Computed values

DFT-PBE predicts that NdCo4Ga [P6/mmm] has an atomic volume of 14.7 Å3/atom.
PET-OMat-S (machine-learned potential) gives moissanite-6H (SiC) ((11-20) plane strained biaxially by +2.4%) an atomic volume of 10.9 Å3/atom. In experiments on unstrained SiC (6-layer polytype, P63mc), the volume is 10.36 Å³/atom (diffraction).
PET-OMat-S (machine-learned potential) predicts that Ti2ZrCN2 [P3m1] has an atomic volume of 10.7 Å3/atom.
DFT (LDA) predicts that ordered Zr0.5Ti0.5S2 [P-4m2] (at a pressure of 8 GPa) has an atomic volume of 17.3 Å3/atom.
PBE+U predicts that YCoF6 [P42/mcm] has an atomic volume of 12.3 Å3/atom.
DFT-PBE predicts that Cu2Ni [I4/mmm] has an atomic volume of 11.5 Å3/atom.
DFT-PBEsol predicts that PtPb4 [P4/nbm] ((100) plane strained biaxially by -1.5%) has an atomic volume of 26.1 Å3/atom. Experiment gives unstrained PtPb4 (P4/nbm) a volume of 26.55 Å³/atom (diffraction).
DFT-PBE predicts that GaAlO3 [Cm] ((001) plane strained biaxially by -1%) has an atomic volume of 10.2 Å3/atom.
DFT-r2SCAN gives GeSb2Se2Te2 [I-4m2] an atomic volume of 28.5 Å3/atom.
PET-OMAD-S (machine-learned potential) predicts that W3Ti2 [I4/mmm] has an atomic volume of 15.8 Å3/atom.
rev-vdW-DF2 predicts that Sn3GeS4 [Cm] has an atomic volume of 24.3 Å3/atom.
DFT-PBE predicts that ZnSiO3 [Ibam] (+2.4% uniaxial strain along [001]) has an atomic volume of 14.4 Å3/atom. In the lab, unstrained ZnSiO3 (C2/c) shows a volume of 11.05 Å³/atom (diffraction).
DFT-PBEsol predicts that TlInAs2 [P4/mmm] has an atomic volume of 24.0 Å3/atom.
DFT-PBEsol gives Ba2SrZr3O9 [Pmm2] an atomic volume of 14.5 Å3/atom.
DFT-PBEsol predicts that Pb2C [Imma] has an atomic volume of 24.0 Å3/atom.
SevenNet-l3i5 (machine-learned potential) gives Na3Cu2F5 [I4/mmm] (remark: doubtful: it relaxed to a cell whose proportions differ from the given one's by over 8%) an atomic volume of 12.2 Å3/atom.
DFT-PBE gives Ag2CuSn [Pm] (uniaxially strained by +1.2% along [010]) an atomic volume of 17.9 Å3/atom.
PET-OMat-S+D3(BJ) (machine-learned potential) gives Cs4Au6S5 [P31m] an atomic volume of 32.2 Å3/atom. As measured, it has a volume of 32.04 Å³/atom (diffraction).
Stillinger-Weber (force field) gives ordered Hg0.25Zn0.75S0.75Se0.25 [P3m1] an atomic volume of 21.9 Å3/atom.
DFT-PBEsol gives YScGa2O6 [P-3m1] ((10-10) plane strained biaxially by +3%) an atomic volume of 12.0 Å3/atom.
r²SCAN+rVV10 gives wurtzite BP [P63mc] an atomic volume of 11.6 Å3/atom. As measured, BP (F-43m) has a volume of 11.77 Å³/atom (diffraction).
DFT-PBE predicts that SnSi3CGe3 [Cm] (-2.25% biaxial strain in the (001) plane) has an atomic volume of 19.4 Å3/atom.
revPBE gives FeCoF4 [Cmmm] an atomic volume of 12.7 Å3/atom.
DFT-PBE gives CuInO2 [P4mm] (at a pressure of 4 GPa) an atomic volume of 12.0 Å3/atom. In the lab, CuInO2 (R-3m) at ambient pressure shows a volume of 13.60 Å³/atom (diffraction).
PET-OMAD-S (machine-learned potential) predicts that ordered Ge0.4Si0.6 [C2/m] ((001) plane strained biaxially by -1.2%) has an atomic volume of 20.7 Å3/atom.
rev-vdW-DF2 gives CdAl2SnO6 [P-3m1] ((0001) plane strained biaxially by +1.5%) an atomic volume of 11.6 Å3/atom.
PET-OMat-S (machine-learned potential) predicts that tetragonal PbTiO3 [P4mm] (uniaxially strained by -0.8% along [001]) has an atomic volume of 14.0 Å3/atom. Experimentally, unstrained PbTiO3 (P4mm) has a volume of 12.68 Å³/atom (298 K, diffraction).
PET-OMAD-S (machine-learned potential) gives HfMo3N4 [P-3m1] an atomic volume of 10.2 Å3/atom.
PET-OMat-S+D3(BJ) (machine-learned potential) predicts that RuSe2 [Pnnm] has an atomic volume of 18.2 Å3/atom. When RuSe2 (Pa-3) is measured, the volume is 17.41 Å³/atom (diffraction).
DFT-PBE predicts that RhPtPb4 [Cmme] (uniaxially strained by -1% along [100]) has an atomic volume of 23.6 Å3/atom.
DFT-PBE predicts that MgPdO2 [Pmna] has an atomic volume of 12.4 Å3/atom.
PBE+D3(BJ) gives Sn4GeSe10 [P-3m1] an atomic volume of 24.8 Å3/atom.